P$_2$OTe$_2$ [P4/nmm] by GGA-PBE → heat of formation 0.09 eV per atom
Pb$_3$Ge$_5$ [Cm] by LAK (remark: doubtful: this method may have relaxed the cell to another structure than the given one) → atomic volume 31.6 Å³/atom
β-NaFeO2-type LiInSe$_2$, biaxial ε$_∥$ = -1%, (010) plane by GGA-PBEsol → static dielectric constant κ 8.8 [lab value: unstrained LiInSe2 (orthorhombic, Pna21): static permittivity 8.5]
MgSiN$_2$ [P3m1] by GW (G₀W₀@LDA) → calculated band gap 2.88 eV [lab value: MgSiN2 (wurtzite-type superstructure, orthorhombic, Pna21): band gap 5.6 eV (powder, X-ray absorption and emission spectroscopy)]
Pb$_3$S$_2$Te [Cmcm] by DFT-LDA → ρ 8.151 g/cm³, average distance from each atom to its closest neighbor 2.902 Å, unit cell dimension a 6.067 Å, unit-cell parameter b 18.02 Å, unit-cell edge length c 6.060 Å
La3GdO6 [P3m1] by DFT-LDA → atomic volume 15.0 Å³/atom
HfWO$_5$ [Pmn2$_1$], under uniaxial strain of -0.5% in the [001] direction by PET-OMAD-S (machine-learned potential) → atomic volume 14.1 Å³/atom
KLaZr2O6 [I-42m], +1.2% biaxial strain in the (001) plane by r²SCAN → ε$_⊥$ (normal to the (001) plane) -0.747 %
In$_2$GaBSb$_4$ [Pm] by PET-OMat-S (machine-learned potential) → modulus of rigidity (Hill average) 25.42 GPa, polycrystalline Young's modulus (Hill) 64.45 GPa
Zn4GeSi3As8 [P-4] by MACE-MPA-0+D3(BJ) (machine-learned potential) (remark: without LO-TO splitting) → top zone-centre optical mode 391 cm^-1
MgZnSSe [P3m1], under 3 GPa pressure by r²SCAN → atomic volume 21.7 Å³/atom
SrCaSn$_2$O$_6$ [Fm-3m], under 5 GPa pressure by GGA-PBE → calculated band gap 1.79 eV